First-principles data

calcite-type ScBO3 [R-3c], at 3 GPa
functional: DFT (PBE)
volume per atom: 10.1 Å3/atom
lab value: ScBO3 (R-3c) at ambient pressure: volume = 9.93 Å³/atom (diffraction)

TiGeO4 [Pmn21], on the lattice of SnGeO4
functional: MS2
directionally averaged hole effective mass (harmonic mean): 1.702 m_0

Mn [Im-3m, cubic]
functional: DFT-LDA
remark: not the ground state; doubtful
isotropic shear modulus μ (Hill approximation): 62.91 GPa
Hill Young's modulus EH: 177.4 GPa
second-order elastic constant C11: 351.4 GPa
second-order elastic constant C12: 316.1 GPa
second-order elastic constant C44: 136.3 GPa
lab value: Mn (α, I-43m): shear modulus = 79.5 GPa; Mn (α, complex cubic, I-43m): Young's modulus = 200 GPa

SnSi7C4Ge4 [P3m1, trigonal], +0.8% (0001) biaxial strain
functional: DFT (PBEsol)
volume per atom: 16.2 Å3/atom

Th2CoAu3 [P-6m2, hexagonal]
functional: r2SCAN meta-GGA
volume per atom: 22.2 Å3/atom

HfTaC2 [P4/mmm, tetragonal]
functional: DFT (PBEsol)
volume per atom: 11.5 Å3/atom

TiTaO4 [I-4m2, tetragonal]
functional: MACE-MPA-0 (machine-learned potential)
volume per atom: 12.5 Å3/atom

theta-Al2O3, -0.8% (001) biaxial strain
functional: DFT (PBE)
directionally averaged hole effective mass (harmonic mean): 4.232 m_0
energy difference ΔE with respect to the unstrained lattice: 1.495 meV per atom
average in-plane stress (σxx + σyy)/2 (tensile > 0): -3.111 GPa

GaAlN2 [P3m1]
functional: PET-OMat-S+D3(BJ) (machine-learned potential)
volume per atom: 11.0 Å3/atom

InVTe4 [P2/m, monoclinic], +0.75% (001) biaxial strain
functional: DFT-LDA
near-Fermi-level density of states (DOS, window half-width ≈ 0.2 eV): 0.786 states/eV per atom
largest local magnetic moment (spin contribution): 0.000 Bohr magnetons

cubic CdF2, uniaxial strain ε = -4.5% along [110]
functional: DFT (PBEsol)
remark: doubtful
directionally averaged hole effective mass (harmonic mean): 2.094 m_0

AgIn [Cmmm, orthorhombic]
functional: DFT (PBE)
volume per atom: 21.9 Å3/atom

Ti3W3Sb2 [R32]
functional: PET-MAD-S 1.6 (machine-learned potential)
volume per atom: 16.7 Å3/atom

WVSe3Te, free-standing 2D crystal
functional: DFT (PBE)
calculated band gap: 0.00 eV

C3Si [P-4m2, tetragonal]
functional: HSE06 hybrid DFT
calculated band gap: 2.25 eV

ordered HgS0.5Se0.5 [P3m1, trigonal]
functional: DFT (PBEsol)
incompressibility: 55 GPa